Calculated properties

[DFT-PBE] trigonal Al2In2N6ScY (space group P3m1), +1% uniaxial strain along [0001], other dimensions held: theoretical band gap = 1.41 eV
[DFT-PBE] trigonal Cs2I9Pb3Rb (space group P-3m1): theoretical band gap = 1.48 eV
[HSE06@PBE] Si2N2O (space group Cmc21), +3% uniaxial strain along [010], other dimensions held: theoretical band gap = 6.23 eV
[DFT (LDA)] monoclinic CSi4Sn3 (space group Pm), at 1 GPa: theoretical band gap = 0.00 eV
[DFT-PBEsol] orthorhombic Cd3Se2Te (space group Cmc2_1), -2.4% uniaxial strain along [100]: theoretical band gap = 0.50 eV
[PBE0@PBE] α-LiGaO2 (space group R-3m), -0.5% uniaxial strain along [0001]: theoretical band gap = 6.46 eV [measured: LiGaO2 (Pna21): optical gap = 5.6 eV (at an unstated temperature, on a sample made by ion exchange)]
[DFT (LDA)] cubic BaGeMg (space group F-43m) (remark: doubtful: the gap is so narrow that the bands may be crossed or inverted): theoretical band gap = 0.02 eV
[DFT-r2SCAN] tetragonal Ga5InN8Sc2 (space group P-42m): theoretical band gap = 2.43 eV
[HSEsol] CuAu-ordered GaInSb2 (space group P-4m2): theoretical band gap = 0.00 eV [measured: Ga0.5In0.5Sb (alloy, F-43m): band gap = 0.34 eV]
[DFT-r2SCAN] orthorhombic Al3Mg (space group Cmmm): theoretical band gap = 0.00 eV
[DFT-HSE06] rhombohedral BrCsO3 (space group R3m): theoretical band gap = 5.37 eV
[LAK] orthorhombic Br5GeIRb2Sn (space group Pmmm) (remark: doubtful: so small a gap may close between the k-points): theoretical band gap = 0.05 eV
[PBE0@PBE] trigonal palladium thiophosphate (Pd3P2S8) (space group P-3m1), -1.5% biaxial strain in the (0001) plane, other dimensions held: theoretical band gap = 3.21 eV [measured: Pd3P2S8 (P-3m1): optical gap = 2.0 eV (roughly, at 300 K, from a Tauc plot of transmittance, on an exfoliated single crystal)]
[HSE03] vacancy-ordered double perovskite cesium hafnium chloride: theoretical band gap = 5.35 eV [measured: optical gap = 5.6 eV (powder, photoluminescence excitation maximum of the intrinsic 375 nm emission)]
[r2SCAN+D3(BJ)] hexagonal In2SSe (space group P-6m2): theoretical band gap = 0.84 eV
[GW (G₀W₀@PBE)] wurtzite aluminum arsenide (space group P6_3mc): theoretical band gap = 2.37 eV [measured: AlAs (zincblende, F-43m): band gap = 2.15 eV (298 K)]
[LAK] orthorhombic Al2O5Zr (space group Cmcm), +2% biaxial strain in the (001) plane: theoretical band gap = 5.31 eV
[optB86b-vdW] orthorhombic FeNi (space group Fmmm), +2% uniaxial strain along [100]: theoretical band gap = 0.00 eV
[HSE06@PBE] orthorhombic Al2As3Ga (space group Imm2): theoretical band gap = 2.06 eV
[HSE06@PBE] rhombohedral GeSi3 (space group R3m), at 1 GPa: theoretical band gap = 1.08 eV
[WC] CrMoCN (space group R3m): theoretical band gap = 0.00 eV
[DFT-HSE06] tausonite (strontium titanate), +1.5% uniaxial strain along [111], other dimensions held: theoretical band gap = 3.36 eV [measured: unstrained SrTiO3 (Pm-3m): band gap = 3.2 eV (bulk)]
[DFT-HSE06] zinc-blende SiSn: theoretical band gap = 1.08 eV
[HSE06@PBE] monoclinic aluminum niobate (AlNbO4) (space group P2/c): theoretical band gap = 5.20 eV
[GW (G₀W₀@PBE)] SiGe (space group R3m), +0.5% biaxial strain in the (0001) plane: theoretical band gap = 0.88 eV [measured: Si0.5Ge0.5 (alloy, amorphous): optical gap = 1.45 eV (film, hydrogenated a-Si,Ge:H, about 50 at.% Ge, glow discharge, Tauc plot)]
[DFT-r2SCAN] trigonal HfS4Sn (space group P3m1): theoretical band gap = 1.35 eV
[PBE0@PBE] Ba2PbO4 (space group Pbam): theoretical band gap = 3.24 eV [measured: Ba2PbO4 (tetragonal, I4/mmm): band gap = 1.7 eV (powder)]
[HSE06@PBE] monoclinic O8Si3Zr (space group C2): theoretical band gap = 6.95 eV
[PBE0@PBE] rutile zinc fluoride, +2.4% biaxial strain in the (001) plane: theoretical band gap = 6.79 eV [measured: unstrained ZnF2 (P42/mnm): band gap = 7.0 eV]
[DFT-HSE06] cubic GaMo4Se8 (space group F-43m): theoretical band gap = 0.00 eV
[revPBE] cubic Ru2TaTi (space group Fm-3m), on the lattice of TiTaMo2: theoretical band gap = 0.00 eV
[HSE06@PBE] orthorhombic cesium lead bromide (CsPbBr3) (space group Amm2): theoretical band gap = 2.33 eV